Computed values

Compound	Symmetry	System	expt.	Theory	Calculated band gap [eV]
Al5GaAs6	P31m	-	-	HSE06@PBE	2.0
ordered Sc0.75Al0.25N	Pm-3m	-	-	r2SCAN+rVV10	0.8
MoO3	Cmcm	-	MoO3 (orthorhombic alpha-MoO3, Pnma): band gap 3.2 eV	LDA (VWN)	1.3
rock-salt CaO(110) surface	Fm-3m	6.8 Å slab	bulk CaO (Fm-3m): band gap 6.9 eV (direct, from optical data)	HSE06@PBE	3.7
NiAg(11-20) surface	P-6m2	8.2 Å slab	-	DFT (PBE)	0.0
ordered Mg0.25Zn0.75O(010) surface	Cm	6.5 Å slab	Mg0.25Zn0.75O (alloy, P63mc): band gap 3.83 eV (film, optical absorption)	HSE06@PBE	3.6
PbC2O4	P-1	2D sheet, 1 layer thick	-	HSE06@PBE	4.6
InSb	-	(100) film, about 8 Å thick, with Bi for the outermost Sb	-	DFT (PBE)	0.0